crystal & symmetry & case & functional & remark & result & measured \\
\hline
LiMgSeH & R-3m & - & PET-OMat-S (machine-learned potential) & - & second-order elastic constant C44 12.87 GPa; VRH Poisson's ratio 0.338; longitudinal wave velocity of the polycrystalline aggregate 4.088 km/s; transverse elastic wave velocity in the polycrystal 2.022 km/s; elastic Debye temperature θ_D 254.9 K & - \\
HfSiO₄ & Cmmm & - & GW (G0W0 from PBE) & - & computed energy band gap 3.8 eV & HfSiO4 (amorphous): band gap = 6.0 eV \\
C6H18N8O6S2 & P-1 & -1.2% biaxial strain in the (001) plane & SevenNet-0+D3(BJ) (machine-learned potential) & - & average volume per atom 9 Å3/atom & unstrained C6H18N8O6S2 (P-1): volume = 9.19 Å³/atom (100 K, diffraction) \\
Li2MgI4 & Imma & - & DFT-r2SCAN & doubtful & hole eff. mass (directional harmonic avg.) 0.883 m₀ & - \\